Computed values

Task: estimate the DFT-r2SCAN result for Ge₄Si₃C (Cm).
Answer: average volume per atom 19.0 A^3/atom

Task: estimate the r2SCAN+D3(BJ) result for As₂OSeS (C2/m).
Answer: average volume per atom 19.8 A^3/atom

Q: What does r2SCAN+D3(BJ) give for SnGe₃Se₄S₄ (P1)?
A: The average volume per atom is 27.1 A^3/atom.

Q: What does DFT-PBEsol give for Al₃In₂P₂Sb₃ (Imm2)?
A: The average volume per atom is 27.3 A^3/atom.

Task: estimate the DFT-r2SCAN result for Cd₃Zn₃S₂TeSe₃ (Pm).
Answer: average volume per atom 25.4 A^3/atom

Q: What does DFT-HSE06 give for Mg₂Cd₄S₅Te (Cm)?
A: The average volume per atom is 26.1 A^3/atom.

Q: What does PET-MAD-S 1.6 (machine-learned potential) give for LiGaSe₂ (P4̄m2)?
A: The average volume per atom is 23.1 A^3/atom.
Experimentally, LiGaSe2 (Pna21) has a volume of 22.98 Å³/atom (diffraction).

Q: What does DFT-PBEsol give for CoPtCu₃ (Cm)?
A: The average volume per atom is 12.2 A^3/atom.

Task: estimate the DFT-r2SCAN result for RbCsAu₄P₂ (F222).
Answer: average volume per atom 32.9 A^3/atom

Task: estimate the MACE-MPA-0 (machine-learned potential) result for LaAl₃O₆ (C2/c).
Answer: average volume per atom 13.4 A^3/atom

Q: What does EAM (force field) give for FeCo4Pd6Cu (Pmm2)?
A: The average volume per atom is 13.2 A^3/atom.

Q: What does MACE-MPA-0 (machine-learned potential) give for Ni₅Au₄ (I4/mmm)?
A: The average volume per atom is 14.1 A^3/atom.